Simulation summary

| compound | symmetry | system | experimental value | method | remark | result |
|---|---|---|---|---|---|---|
| MgCdZn3Te5 | R3m | - | - | PBEsol | - | hole effective mass (harmonic mean over directions) 0.238 mₑ; Hill shear modulus 17.68 GPa; Hill-averaged Young's modulus 46.85 GPa; c11 71.85 GPa; c12 31.06 GPa |
| TiNb5C3 | R3 | - | - | r2SCAN | - | formation energy -0.64 eV per atom |
| CdZn2STe2 | I-4m2 | +3% uniaxial strain along [001] | - | DD-PBE0 | - | calculated direct gap Eg,dir 1.515 eV |
| ZnAlB4 | Immm | - | - | PBEsol | - | DOS within ~0.2 eV of EF 0.135 states/eV per atom; Hill shear modulus 92.87 GPa; Hill-averaged Young's modulus 239.7 GPa; orientationally averaged unscreened plasma frequency 7.774 eV; orientationally averaged ρλ figure of merit 10.41 10⁻¹⁶ Ω m²; Poisson's ratio (Hill) 0.290 |
| MgCdHg2Se4 | Cm | - | - | HSE06 | - | calculated direct gap Eg,dir 0.868 eV |
| Cs2SrSn2Se2S2 | C2/m | - | - | r2SCAN | - | lowest zone-center optical phonon frequency (negative if imaginary) 28.01 cm⁻¹; average high-frequency dielectric constant 5.297; polarization-averaged long-wavelength refractive index 2.301 |
| Ba2TiSnO6 | Amm2 | - | - | PBEsol | - | average volume per atom 13.4 Å^3/atom |
| Sc2Ir3Ga | R-3m | - | - | PET-OMat-S (machine-learned potential) | - | average volume per atom 16.8 Å^3/atom |
| ScHf3Nb2 | P-62m | on the lattice of ScHf3Zr2 | - | MS2 | - | DOS within ~0.2 eV of EF 1.300 states/eV per atom |
| LaIr2Ga2 | I4/mmm | - | - | LDA | - | DOS within ~0.2 eV of EF 0.453 states/eV per atom |
| ScRhZn4 | F-43m | - | - | LDA | - | effective mass of electrons 1.74 mₑ |
| Cu2ZnSiS4 | Pmn2_1 | +1.5% biaxial strain in the (001) plane | unstrained Cu2ZnSiS4 (wurtz-stannite, Pmn21): smallest direct gap = 3.32 eV (300 K) | DD-RSH-CAM | - | calculated direct gap Eg,dir 3.204 eV |
| Ba2GaSbO6 | Fm-3m | - | - | GW (G0W0@r2SCAN) | - | calculated bandgap 2.24 eV |
| ZrIr2Pt | P4/mmm | - | - | PBEsol | - | electron-phonon resistivity at 300 K 8.0 uOhm cm |
| CaSi2 | P6/mmm | on the lattice of BaSi2 | - | PBEsol+U | - | DOS within ~0.2 eV of EF 0.544 states/eV per atom |
| TiNiAg | I4mm | - | - | PET-OMat-S (machine-learned potential) | without LO-TO splitting | highest phonon wavenumber at q = 0 (without LO–TO splitting) 256 cm⁻¹ |
| HgZn3SeS3 | Pmm2 | - | - | HSE06 | - | average volume per atom 22.1 Å^3/atom |
| Cs2MoF5 | P4/mmm | +1.5% biaxial strain in the (001) plane, other dimensions held | - | HSE06 | not the ground state | largest local spin magnetic moment μ_spin 1.969 μ_B; E_strained − E_unstrained 1.177 meV/atom; mean biaxial stress (tension positive) 0.502 GPa |
| PdS2Cl6 | P-1 | at 1 GPa | - | HSE12 | - | calculated direct gap Eg,dir 3.467 eV |
| Hf3Ti2In | Cmmm | at 6 GPa | - | PET-MAD-S 1.6 (machine-learned potential) | - | average volume per atom 19.2 Å^3/atom |
| Li2Ga2Se3Te | C2 | - | - | HSE06+BSE | - | n_BSE(589 nm) 2.838 |
| InGaAl2Sb4 | P-4m2 | - | - | r2SCANh | - | calculated bandgap 1.25 eV |
| zircon ScVO4 | - | - | - | r2SCAN | - | formation energy -3.15 eV per atom |
| SnHg2ZnS4 | I-42m | - | - | PBEsol0+SOC | - | lowest zone-center optical phonon frequency (negative if imaginary) 27.56 cm⁻¹ |
| Al4P3N | P-43m | - | - | LAK | - | formation energy -0.76 eV per atom |
| AgAlS2 | P3m1 | -0.5% biaxial strain in the (10-10) plane | unstrained AgAlS2 (P3m1): volume = 18.14 Å³/atom (diffraction) | r2SCAN+D3(BJ) | - | average volume per atom 17.9 Å^3/atom |
| ScZn3GaSe6 | R3m | - | - | PBEsol | - | lowest zone-center optical phonon frequency (negative if imaginary) 26.25 cm⁻¹ |
| BaSbAs | Amm2 | at 4.5 GPa | - | LDA | - | average volume per atom 27.6 Å^3/atom |
| TiIrSi2 | Pmn2_1 | - | - | rSCAN | doubtful: it includes the strain energy of another functional's geometry | formation energy -0.59 eV per atom |
| In2Al2As3Bi | Amm2 | - | - | PBEsol | - | formation energy -0.17 eV per atom |
| BaAu2Ga2 | I4/mmm | - | - | SevenNet-0 (machine-learned potential) | - | bulk modulus K 59 GPa |
| Ga3AlP2Sb2 | Pmm2 | - | - | HSE06 | - | calculated direct gap Eg,dir 0.944 eV; hole effective mass (harmonic mean over directions) 0.169 mₑ; Hill shear modulus 42.66 GPa; Hill-averaged Young's modulus 105.8 GPa; Poisson's ratio (Hill) 0.241; empirical-model Hv 6.441 GPa |